PET-OMAD-S (machine-learned potential) gives anosovite-type tritantalum pentanitride a κl,avg (300 K) of 12.07 W m-1 K-1 and an average κL at 300 K (isotopically pure) of 12.07 W m-1 K-1. In experiments on CdTe (F-43m), the thermal conductivity is 5.28 W/(m K) (295 K, photopyroelectric diffusivity and effusivity). PBEsol gives zinc-blende cadmium(II) telluride in F-43m a κl,avg (300 K) of 6.638 W m-1 K-1 and an average κL at 300 K (isotopically pure) of 6.800 W m-1 K-1. Experiment gives AlSb (F-43m) a thermal conductivity of 0.56 W/(cm K). PET-OMat-S (machine-learned potential) predicts that cubic aluminium antimonide has a κl,avg (300 K) of 37.62 W m-1 K-1 and an average κL at 300 K (isotopically pure) of 38.64 W m-1 K-1. PET-MAD-S 1.6 (machine-learned potential) predicts that BaCu2O2 in I41/amd (at 3 GPa) has a κl,avg (300 K) of 2.443 W m-1 K-1, a lattice thermal conductivity perpendicular to the c axis at 300 K of 2.733 W m-1 K-1, a lattice thermal conductivity parallel to c (300 K) of 1.863 W m-1 K-1 and an average κL at 300 K (isotopically pure) of 2.451 W m-1 K-1. r2SCAN gives ZnSiN₂ (zinc silicon nitride) in R3m (under 3 GPa pressure) a κl,avg (300 K) of 63.32 W m-1 K-1, a lattice thermal conductivity perpendicular to the c axis at 300 K of 71.18 W m-1 K-1, a lattice thermal conductivity parallel to c (300 K) of 47.60 W m-1 K-1 and an average κL at 300 K (isotopically pure) of 74.09 W m-1 K-1. PET-OMAD-S (machine-learned potential) gives delafossite CuInO₂ in R-3m a κl,avg (300 K) of 17.08 W m-1 K-1, a lattice thermal conductivity perpendicular to the c axis at 300 K of 13.74 W m-1 K-1, a lattice thermal conductivity parallel to c (300 K) of 23.76 W m-1 K-1 and an average κL at 300 K (isotopically pure) of 17.44 W m-1 K-1. PET-MAD-S 1.6+D3(BJ) (machine-learned potential) gives Sr₆S₅ in C2/m a κl,avg (300 K) of 7.274 W m-1 K-1 and an average κL at 300 K (isotopically pure) of 7.317 W m-1 K-1. r2SCAN gives TiSi₃O₈ in C2/m (remark: doubtful) a κl,avg (300 K) of 21.87 W m-1 K-1 and an average κL at 300 K (isotopically pure) of 22.08 W m-1 K-1. PET-MAD-S 1.6 (machine-learned potential) gives Cd2HgS3 in P63mc a κl,avg (300 K) of 1.794 W m-1 K-1, a lattice thermal conductivity perpendicular to the c axis at 300 K of 2.120 W m-1 K-1, a lattice thermal conductivity parallel to c (300 K) of 1.142 W m-1 K-1 and an average κL at 300 K (isotopically pure) of 1.826 W m-1 K-1. PET-OMat-S (machine-learned potential) gives HgZnTe2 in P-4m2 (+1.5% biaxial strain in the (001) plane) a κl,avg (300 K) of 1.688 W m-1 K-1, a lattice thermal conductivity perpendicular to the c axis at 300 K of 1.954 W m-1 K-1, a lattice thermal conductivity parallel to c (300 K) of 1.155 W m-1 K-1 and an average κL at 300 K (isotopically pure) of 1.700 W m-1 K-1. PBEsol predicts that BeCN₂ in I-4m2 (under uniaxial strain of +2% in the [001] direction) (remark: doubtful) has a κl,avg (300 K) of 65.43 W m-1 K-1, a lattice thermal conductivity parallel to c (300 K) of 61.34 W m-1 K-1 and an average κL at 300 K (isotopically pure) of 65.60 W m-1 K-1. PBEsol gives AgAlO₂ (silver aluminum oxide) in P6₃/mmc a κl,avg (300 K) of 42.10 W m-1 K-1, a lattice thermal conductivity perpendicular to the c axis at 300 K of 46.20 W m-1 K-1, a lattice thermal conductivity parallel to c (300 K) of 33.90 W m-1 K-1 and an average κL at 300 K (isotopically pure) of 42.63 W m-1 K-1. PBEsol predicts that WScN₃ in Pm (remark: doubtful) has a κl,avg (300 K) of 16.66 W m-1 K-1 and an average κL at 300 K (isotopically pure) of 16.72 W m-1 K-1. Measurements on ZnS (cubic, F-43m) find a thermal conductivity of 27 W/(m K) (single crystal, undoped). Measurements on unstrained ZnS (phase not stated) find a thermal conductivity of 0.27 W/(cm K) (300 K, pulse method). Measurements on unstrained ZnS (wurtzite, P63mc) find a thermal conductivity of 27 W/(m K) (in the basal plane). r2SCAN gives 4H-zinc(II) sulfide in P6₃mc (under uniaxial strain of -0.8% in the [0001] direction) a κl,avg (300 K) of 31.50 W m-1 K-1, a lattice thermal conductivity perpendicular to the c axis at 300 K of 31.81 W m-1 K-1, a lattice thermal conductivity parallel to c (300 K) of 30.87 W m-1 K-1 and an average κL at 300 K (isotopically pure) of 34.82 W m-1 K-1. PET-OMat-S (machine-learned potential) gives stannite ZnCu₂SiTe₄ in I-42m a κl,avg (300 K) of 6.062 W m-1 K-1, a lattice thermal conductivity perpendicular to the c axis at 300 K of 6.360 W m-1 K-1, a lattice thermal conductivity parallel to c (300 K) of 5.466 W m-1 K-1 and an average κL at 300 K (isotopically pure) of 6.202 W m-1 K-1. PET-OMat-S (machine-learned potential) predicts that In₄PAs₃ in P-4m2 has a κl,avg (300 K) of 20.94 W m-1 K-1, a lattice thermal conductivity perpendicular to the c axis at 300 K of 21.79 W m-1 K-1, a lattice thermal conductivity parallel to c (300 K) of 19.25 W m-1 K-1 and an average κL at 300 K (isotopically pure) of 20.97 W m-1 K-1. PET-OMat-S (machine-learned potential) gives GaB₂N₂P in I-4m2 (under 3 GPa pressure) a κl,avg (300 K) of 40.45 W m-1 K-1, a lattice thermal conductivity perpendicular to the c axis at 300 K of 46.22 W m-1 K-1 and an average κL at 300 K (isotopically pure) of 42.43 W m-1 K-1. r2SCAN gives ZnMgSSe in P6₃mc (under 2 GPa pressure) a κl,avg (300 K) of 14.36 W m-1 K-1, a lattice thermal conductivity perpendicular to the c axis at 300 K of 16.46 W m-1 K-1, a lattice thermal conductivity parallel to c (300 K) of 10.15 W m-1 K-1 and an average κL at 300 K (isotopically pure) of 15.03 W m-1 K-1. PET-OMAD-S (machine-learned potential) predicts that K2S in Fm-3m has a κl,avg (300 K) of 3.550 W m-1 K-1 and an average κL at 300 K (isotopically pure) of 3.574 W m-1 K-1. PET-OMat-S (machine-learned potential) predicts that GaAlAsSb in Pmm2 has a κl,avg (300 K) of 27.80 W m-1 K-1 and an average κL at 300 K (isotopically pure) of 28.20 W m-1 K-1. PET-OMat-S+D3(BJ) (machine-learned potential) predicts that Al₅As₄Sb in I-4m2 (under uniaxial strain of +1% in the [001] direction) has a κl,avg (300 K) of 32.41 W m-1 K-1, a lattice thermal conductivity perpendicular to the c axis at 300 K of 38.51 W m-1 K-1 and an average κL at 300 K (isotopically pure) of 32.62 W m-1 K-1. PBEsol predicts that Ga₃BN₄ in P6₃mc has a κl,avg (300 K) of 79.18 W m-1 K-1, a lattice thermal conductivity perpendicular to the c axis at 300 K of 74.50 W m-1 K-1, a lattice thermal conductivity parallel to c (300 K) of 88.56 W m-1 K-1 and an average κL at 300 K (isotopically pure) of 85.81 W m-1 K-1. r2SCAN predicts that GaHg₂AgTe₄ in I-42m (remark: doubtful) has a κl,avg (300 K) of 0.823 W m-1 K-1 and a lattice thermal conductivity parallel to c (300 K) of 0.674 W m-1 K-1. r2SCAN predicts that ZnMgO₂ in P4/mmm has a κl,avg (300 K) of 21.03 W m-1 K-1, a lattice thermal conductivity perpendicular to the c axis at 300 K of 21.34 W m-1 K-1, a lattice thermal conductivity parallel to c (300 K) of 20.42 W m-1 K-1 and an average κL at 300 K (isotopically pure) of 21.61 W m-1 K-1. PET-OMAD-S+D3(BJ) (machine-learned potential) gives tetragonal silicon(IV) sulfide (+1.6% (110) biaxial strain) a κl,avg (300 K) of 9.396 W m-1 K-1, a lattice thermal conductivity perpendicular to the c axis at 300 K of 8.005 W m-1 K-1, a lattice thermal conductivity parallel to c (300 K) of 12.18 W m-1 K-1 and an average κL at 300 K (isotopically pure) of 9.545 W m-1 K-1. PET-OMat-S+D3(BJ) (machine-learned potential) gives AlGa₂As₃ in I-4m2 (under 1.5 GPa pressure) a κl,avg (300 K) of 30.20 W m-1 K-1, a lattice thermal conductivity perpendicular to the c axis at 300 K of 32.67 W m-1 K-1, a lattice thermal conductivity parallel to c (300 K) of 25.27 W m-1 K-1 and an average κL at 300 K (isotopically pure) of 30.65 W m-1 K-1. PBEsol predicts that HfSiC₂ in P6₃mc (remark: doubtful: two programs disagree under PBEsol) has a κl,avg (300 K) of 30.70 W m-1 K-1, a lattice thermal conductivity perpendicular to the c axis at 300 K of 36.82 W m-1 K-1, a lattice thermal conductivity parallel to c (300 K) of 18.44 W m-1 K-1 and an average κL at 300 K (isotopically pure) of 31.47 W m-1 K-1. PET-MAD-S 1.6 (machine-learned potential) predicts that MgCdTe2 in P-4m2 (at 1 GPa) has a κl,avg (300 K) of 5.730 W m-1 K-1, a lattice thermal conductivity perpendicular to the c axis at 300 K of 5.835 W m-1 K-1, a lattice thermal conductivity parallel to c (300 K) of 5.520 W m-1 K-1 and an average κL at 300 K (isotopically pure) of 5.854 W m-1 K-1. r2SCAN predicts that Al₃NAs₂ in I-4m2 (under 16 GPa pressure) (remark: doubtful: two programs disagree under PBEsol) has a κl,avg (300 K) of 17.40 W m-1 K-1, a lattice thermal conductivity perpendicular to the c axis at 300 K of 22.42 W m-1 K-1 and an average κL at 300 K (isotopically pure) of 17.40 W m-1 K-1. PET-OMAD-S (machine-learned potential) gives In3AlP2As2 in Cmm2 a κl,avg (300 K) of 15.42 W m-1 K-1 and an average κL at 300 K (isotopically pure) of 15.45 W m-1 K-1. PBEsol gives LiSr2CuAs2 in P-6m2 (remark: doubtful: two programs disagree under PBEsol) a κl,avg (300 K) of 3.614 W m-1 K-1, a lattice thermal conductivity perpendicular to the c axis at 300 K of 3.967 W m-1 K-1, a lattice thermal conductivity parallel to c (300 K) of 2.910 W m-1 K-1 and an average κL at 300 K (isotopically pure) of 3.655 W m-1 K-1. r2SCAN gives SnHfO₄ in Cmmm ((1+1) SL) a κl,avg (300 K) of 33.93 W m-1 K-1 and an average κL at 300 K (isotopically pure) of 34.60 W m-1 K-1.